Computed values

Li2ThTe3 (R-3), interstitial H by r2SCAN+rVV10, against HSE06's band edges => defect's donor level, below the conduction-band bottom 1.16 eV, interstitial hydrogen's acceptor level above the valence-band top 0.80 eV, defect's deepest level, from the nearer band edge 0.80 eV
O3-NaCoO2 (R-3m) by DFT-r2SCAN => volume 9.3 Å³ per atom
TlAlSi3P4 (Cm) by r2SCAN+rVV10 => volume 23.5 Å³ per atom
YBi2O4F (P4/mmm) by HSE06+D3 => magnetic moment 0.00 μB per atom
CsPt2Zn (Cmmm) by DFT-PBE => calculated band gap 0.00 eV
ilmenite-type cadmium titanate by DFT-r2SCAN => calculated least direct gap 3.60 eV; vs lab value: CdTiO3 (R-3): band gap = 3.98 eV (film, 125.07 nm, UV-Vis transmission)
C: diamond with 1 N, 2 Si and 1 H added, and 4 C removed, in charge state −1, structure b7c036 by PBEsol => energy from the start -0.46 eV
GdAl4 (Imma) by DFT-r2SCAN => formation energy -0.35 eV per atom
KLiBi2O6 (R3) by HSE06+D3 => calculated band gap 1.11 eV
K2Ac2Bi2O (I4/mmm) by r2SCAN+rVV10 => volume 36.2 Å³ per atom
Na3TaBr2F6 (P-1) by r2SCAN+rVV10 => volume 19.6 Å³ per atom
La3CuGeSe7 (P63) by DFT-HSE06 => calculated band gap 2.18 eV; vs lab value: band gap = 2.0 eV (hexagonal, approximate value)
WCr3B4 (Imm2) by DFT-r2SCAN => density 8.95 g/cm³, energy above competing phases 10 meV/atom, cohesive energy 5.80 eV/atom, states at Fermi level 0.43 per eV per atom
Li2Ba2LaP2 (R-3m) by DFT-r2SCAN => density 3.85 g/cm³, energy above competing phases 34 meV/atom, cohesive energy 3.52 eV/atom, states at Fermi level 0.37 per eV per atom
BN: monolayer hexagonal BN with 3 C and 1 O added, and 3 B removed, structure 1e024d by PBEsol => energy from the start -2.83 eV
BaTh3Cu2Ge4 (R-3m), (0001) facet, another termination by DFT-r2SCAN => surface energy 1.12 J/m²